HSE06 run on tetragonal ordered InP0.75As0.25 (space group P-4m2) finished: theoretical smallest direct gap = 0.927 eV
PBE+D3 run on monoclinic indium monoselenide (space group C2/m) finished: theoretical electronic band gap = 0.58 eV; vs experiment: InSe (phase not stated): band gap = 1.32 eV (0 K)
r²SCAN run on triclinic Na4SnO4 (sodium orthostannate) (space group P-1), uniaxial strain ε = -3% along [001] finished: theoretical smallest direct gap = 2.732 eV
GW (G0W0@PBE) run on trigonal ordered Ge0.25Si0.75 (space group P3m1), (10-10) in-plane biaxial strain of +2%, no out-of-plane cell relaxation finished: theoretical smallest direct gap = 1.074 eV
r²SCAN run on cubic CsCdCl3 (space group Pm-3m) finished: G_VRH = 17.19 GPa, Hill-averaged Young's modulus = 44.44 GPa, stiffness matrix element C11 = 64.07 GPa, stiffness matrix element C12 = 21.64 GPa, stiffness matrix element C44 = 14.92 GPa
PBEsol run on hexagonal ordered Ta0.8Nb0.2N (space group P-6m2) finished: mean atomic volume = 10.6 Å³/atom
PBEsol run on orthorhombic ZrNbCrN3 (space group Imm2) finished: D_calc = 7.441 g/cc, mean nearest-neighbor separation = 2.119 angstrom, lattice parameter along the a axis = 3.075 angstrom, lattice parameter b = 4.397 angstrom, unit-cell parameter c = 9.182 angstrom, mean distance d_avg of the 6 nearest atoms from the Zr site = 2.216 angstrom
PBEsol run on tetragonal Pb2ZrTiO6 (PZT 50/50) (space group P4/mbm) finished: mean atomic volume = 13.0 Å³/atom
HSE06@PBE run on monoclinic ordered Ga0.75Al0.25P (space group Cm) finished: theoretical smallest direct gap = 2.328 eV
PBE run on SiO2 (space group P6322), +1.5% biaxial strain in the (11-20) plane finished: mean atomic volume = 16.7 Å³/atom; vs experiment: unstrained SiO2 (P3221): volume = 12.56 Å³/atom (diffraction)
PET-OMat-S (machine-learned potential) run on orthorhombic ZrAl2Sn (space group Pmm2) finished: bulk modulus B0 = 79 GPa
PBEsol run on Ta4HfC5 (space group C2/m) finished: D_calc = 14.28 g/cc, mean nearest-neighbor separation = 2.221 angstrom, lattice parameter along the a axis = 10.49 angstrom, lattice parameter b = 3.163 angstrom, unit-cell parameter c = 7.751 angstrom, lattice parameter β (conventional cell) = 119.5 °
PBE run on monoclinic Fe4Co2PtNi (space group C2/m), (001) plane strained biaxially by -1% finished: maximum first-shell bond length around cobalt = 2.626 angstrom, (001) out-of-plane strain = 0.681 %
PBEsol run on orthorhombic ScTaV2Re2 (space group Imm2) finished: maximum first-shell bond length around scandium = 3.153 angstrom
PBE run on hexagonal GaBC (space group P-6m2) finished: E_form = 0.24 eV/atom
SevenNet-0 (machine-learned potential) run on hexagonal Mn4HgPb (space group P-6m2), (10-10) plane strained biaxially by +1.2% finished: energy difference ΔE with respect to the unstrained lattice = 1.449 meV/atom, mean biaxial stress (tension positive) = 1.081 GPa
LDA run on Y2HfSiO7 (space group Cm), +0.5% uniaxial strain along [001] finished: maximum first-shell bond length around silicon = 1.669 angstrom, mean transverse normal strain = -0.160 %
PW91 run on In4SbAs3 (space group P-43m) (remark: doubtful) finished: Vickers hardness (empirical model) = 2.615 GPa, polycrystalline longitudinal sound velocity = 3.592 km/s, aggregate shear-wave velocity VS = 1.789 km/s, Debye temperature ΘD from the average sound velocity = 190.4 K
r²SCAN run on Ta2NbC3 (space group P-62m), on the lattice of Ta2NbN3 finished: theoretical electronic band gap = 0.00 eV
PBE+D3(BJ) run on hexagonal TaMoS4 (space group P-6m2), (0001) plane strained biaxially by +1% finished: (0001) out-of-plane strain = -0.237 %
PBEsol run on orthorhombic GeSnO3 (space group Amm2) finished: E_form = -1.32 eV/atom
PBEsol run on VTaO4 (space group I-4m2), spins alternating (101) planes finished: maximum atom-resolved spin moment = 1.626 Bohr magnetons, energy relative to the solution obtained from ferromagnetic initial spins = 58.60 meV per V atom
MACE-MPA-0+D3(BJ) (machine-learned potential) run on cubic Hf3SnO8 (space group P-43m) finished: G_VRH = 46.06 GPa, Hill-averaged Young's modulus = 129.5 GPa, stiffness matrix element C11 = 389.7 GPa, stiffness matrix element C12 = 149.4 GPa, stiffness matrix element C44 = 21.05 GPa, VRH Poisson's ratio = 0.406
PBEsol run on L10 MnGa (space group P4/mmm) finished: mean atomic volume = 12.8 Å³/atom
CHGNet 0.3.0 (machine-learned potential) run on Hf2ZrS2Se4, two-dimensional crystal, uniaxial strain of +0.75% in the sheet plane, transverse to the shortest primitive vector (remark: without LO-TO splitting) finished: highest-frequency Γ mode without LO–TO splitting = 261 cm-1
PBE run on trigonal Cd3Be3SSe5 (space group P3m1) finished: D_calc = 4.846 g/cc, mean nearest-neighbor separation = 2.345 angstrom, lattice parameter along the a axis = 3.949 angstrom, unit-cell parameter c = 20.07 angstrom, mean distance d_avg of the 4 nearest atoms from the Be site = 2.330 angstrom
PBE run on tetragonal LuPb2AsS6 (space group P4/mmm) finished: electronic density of states near the Fermi level (within about 0.2 eV) = 0.738 states/eV per atom
r²SCAN run on trigonal SnReS2Se2 (space group P3m1) (remark: doubtful: it includes the strain energy of another functional's geometry) finished: E_form = -0.14 eV/atom
PBE run on tetragonal Zr3Si2 (space group P4/mbm) finished: E_form = -0.91 eV/atom; vs experiment: formation enthalpy = -385 kJ/mol (298 K)
GLLB-SC run on monoclinic SnGeSi10 (space group Cm), (100) plane strained biaxially by -3% (remark: doubtful) finished: electron effective mass = 0.33 mₑ
LDA run on tetragonal Ba2SnTiO6 (space group P4mm) finished: theoretical electronic band gap = 2.42 eV
PBE run on monoclinic ordered NiSi0.25Ge0.75 (space group Pm), (010) plane strained biaxially by +2.4% (remark: doubtful) finished: energy difference ΔE with respect to the unstrained lattice = 5.601 meV/atom